Simulation summary

Cd2GeSiAs4 (I-4), 6 GPa by DFT (LDA) -> calculated bandgap energy 0.72 eV
TaCuAl2 (P4/mmm) by DFT (r2SCAN) -> calculated bandgap energy 0.00 eV
Mg6SO3Se2 (P1), 3 GPa by hybrid DFT (HSE06) -> calculated bandgap energy 3.89 eV
ScGa2AlN4 (Amm2), +1.5% uniaxial strain along [100] by hybrid DFT (HSE06) -> calculated bandgap energy 3.59 eV
Li2CdI4 (P-42m), +2.4% (001) biaxial strain by DFT (LDA) -> calculated bandgap energy 2.34 eV
1T-TiSe2 (P-3m1) by HSE03 -> calculated bandgap energy 0.00 eV [measured: band gap 0.07 eV (1T, normal state (1x1x1), 300 K, earlier equilibrium experiments)]
BaHfBi2 (R-3m), +2% biaxial (0001) strain at constant perpendicular cell length by hybrid DFT (HSE06) -> calculated bandgap energy 0.00 eV
GeSn3S7Se (P3m1) by rVV10 -> calculated bandgap energy 0.20 eV
Sr2GeO4 (Ama2) by r²SCAN0 -> calculated bandgap energy 6.05 eV
Fr2CdH4 (I4/mmm), on the lattice of Fr2MgH4 by DD-r²SCANH -> calculated bandgap energy 3.27 eV
Sc3Cu2Zn3 (P-62m) by hybrid DFT (HSE06) -> calculated bandgap energy 0.00 eV
SrMgZn2F8 (Cmmm), +0.8% (001) biaxial strain by TASK -> calculated bandgap energy 7.49 eV